* magnesium metaphosphate (MgP2O6) (space group P-31m): DFT-r2SCAN θ_D from elastic constants 910.8 K
* Cs3RhClF5 (space group Cm): DFT-PBEsol θ_D from elastic constants 126.4 K
* Ti2IrAl5 (space group C2/m): DFT-HSE06 θ_D from elastic constants 480.7 K
* TaCoSi (space group F-43m): PET-OMat-S (machine-learned potential) θ_D from elastic constants 421.1 K
* SrMnSO6 (space group P312): DFT-r2SCAN θ_D from elastic constants 573.4 K
* Sc2SbBi (space group R-3m): DFT-PBEsol θ_D from elastic constants 251.4 K
* Cs2SrClI3 (space group Immm): DFT-r2SCAN θ_D from elastic constants 108.5 K
* MgTa2S4 (space group Imm2), at a pressure of 4 GPa: DFT-r2SCAN θ_D from elastic constants 282.1 K
* NbFe3 (space group Pm-3m): DFT-PBEsol θ_D from elastic constants 456.7 K
* BAl2N2As (space group P3m1): DFT-PBEsol θ_D from elastic constants 759.2 K
* Mn3Co4 (space group I4mm): MEAM (force field) θ_D from elastic constants 307.6 K
* Nb8CuNi3 (space group C2/m): DFT-r2SCAN θ_D from elastic constants 371.8 K
* Li4Co7O16 (space group P21): DFT-PBEsol θ_D from elastic constants 526.9 K
* NaAuI6 (space group P-1): DFT-HSE06 θ_D from elastic constants 71.61 K
* PuAl3 (space group Pm-3m): DFT (LDA) (remark: not the ground state) θ_D from elastic constants 375.5 K
* K2CdSi (space group Cmcm): DFT-r2SCAN θ_D from elastic constants 199.2 K
* InGa2AlAs4 (space group P-42m): DFT-PBEsol θ_D from elastic constants 310.8 K
* YCuGeS3 (space group P21/m), at the lattice parameters of YCuSnS3: DFT-PBEsol θ_D from elastic constants 251.4 K
* NbW4Mo (space group C2/m): DFT-PBEsol θ_D from elastic constants 393.3 K
* aluminium (Al) (space group R-3m): DFT-PBEsol θ_D from elastic constants 413.7 K [observed: Al (Fm-3m): Debye temperature = 428 K (compiled low-temperature limit)]
* YFO (YFeO3) (space group Imma): MACE-MPA-0 (machine-learned potential) θ_D from elastic constants 491.9 K
* CuScSe2 (space group P3m1): DFT-PBEsol θ_D from elastic constants 292.4 K
* Li (space group I4/mmm): DFT-r2SCAN θ_D from elastic constants 378.6 K [observed: Li (Im-3m): Debye temperature = 344 K (calorimetric, limit T to 0 K)]
* Ca3YNP2 (space group Immm): DFT-PBEsol θ_D from elastic constants 474.6 K
* Ag3Cd2PO6 (space group C2/m): DFT-PBEsol θ_D from elastic constants 304.6 K
* B5P3As2 (space group C2): PET-MAD-S 1.6 (machine-learned potential) θ_D from elastic constants 844.0 K
* Ru2CuAl (space group P4/mmm): DFT-PBEsol θ_D from elastic constants 484.4 K
* Nb2Mn (space group I4/mmm): DFT-PBEsol θ_D from elastic constants 383.7 K
* TiNbRh6Tl4 (space group Cmmm): DFT-PBEsol θ_D from elastic constants 202.9 K
* Cd4SSe2Te (space group I-42m): AM05 θ_D from elastic constants 178.0 K
* NaIrS2 (space group P-3m1): DFT (LDA) θ_D from elastic constants 325.0 K
* Mg2ZrGeO6 (space group R3): DFT-r2SCAN θ_D from elastic constants 703.6 K